At the r2SCAN level, the ReCr2O6(001) surface (P42/mnm) (slab thickness = 9.0 Å) shows a calculated band gap Eg of 0.00 eV.
According to r2SCAN, hcp Ca (P63/mmc) has an atomic volume of 43.4 Å³/atom. In experiments on Ca (Fm-3m), the volume is 43.63 Å³/atom (299 K, diffraction).
According to PBEsol, a neutral Ru-on-Al antisite (site 1 of 2) in Ba2RuAlO6 (R-3m) (40-atom cell) (remark: not the ground state; doubtful: the moment doesn't fit the electron count, so bands are partly filled on this k-mesh) has a total spin magnetic moment of the cell of 8.5 μB and a maximum atom-resolved spin moment of 1.475 μB.
At the r2SCAN level, a neutral O vacancy defect (v_O) (3-fold site) in YWO4 (C2/c) (calculated in a cell of 24 atoms) (remark: doubtful: the average over energy may be far from the value at the Fermi level itself, and can even change the other way) shows an electronic DOS in a window of about ±0.4 eV centered on the Fermi energy of 0.243 states/eV per atom.
At the r2SCAN level, the (100) surface of Y5SiSe5 (C2/m) (6.1 Å film) shows a mean NN distance of 2.822 Å, a distance between the top and bottom atomic planes of the slab of 4.411 Å and a min. internuclear distance of 2.757 Å.
According to PET-OMAD-S (machine-learned potential), Ag on the In site (Ag_In) in Sr2AuIn6 (P-3m1) (1 out of 36) has a ΔE_sub of 0.23 eV.
According to HSE06, Cl on the O site (Cl_O) (site 3 of 5) in ZnMoO4 (C2/m) (1 out of 16) (remark: doubtful: two programs disagree under PBEsol) has a maximum atom-resolved spin moment of 0.499 μB.
At the vdW-DF3-opt2 level, the Y5RhPd4(101) surface (P4/mmm) (slab thickness = 10.1 Å) (remark: doubtful: it includes the strain energy of another functional's geometry) shows an E_surf of 1.59 J m⁻².
At the HSE06 level, PdCo7Si2Ge2 (Pm) shows an electronic DOS in a window of about ±0.4 eV centered on the Fermi energy of 0.193 states/eV per atom, a spin polarisation of the electronic states near the Fermi level of 11.67 % and a maximum atom-resolved spin moment of 1.749 μB.
At the MACE-MPA-0 (machine-learned potential) level, CoAg3Ti3Al (C222) (remark: doubtful: it relaxed to a cell whose proportions differ from the given one's by over 8%) shows a GH of 35.46 GPa, a modulus of elasticity (Hill average) of 97.39 GPa, a highest zone-center phonon frequency of the computed cell of 271.6 cm⁻¹, an alloy formation enthalpy from the C222 parent compounds CoAg3Al4 and CoAg3Ti4 of -19.64 meV/atom, a polycrystalline Poisson's ratio ν (Hill average) of 0.373 and a polycrystalline longitudinal sound velocity of 4.952 km s⁻¹.
According to HSE06, a neutral C vacancy (site 1 of 2) in Ti4C3O (Cmmm) (32-atom cell, from the pure elements) (remark: doubtful: it includes the strain energy of another functional's geometry) has a formation energy E_f of 2.26 eV.
At the r2SCAN level, Sn on the As site (Sn_As) (site 5 of 5) in GaAl5As5Sb (Pm) (1 out of 20) shows an a-axis length of 7.102 Å, a unit cell dimension b of 4.075 Å, a c of 10.00 Å, an avg. dopant–NN distance (4 neighbors) of 2.613 Å and a change in cell volume per atom of 1.162 %.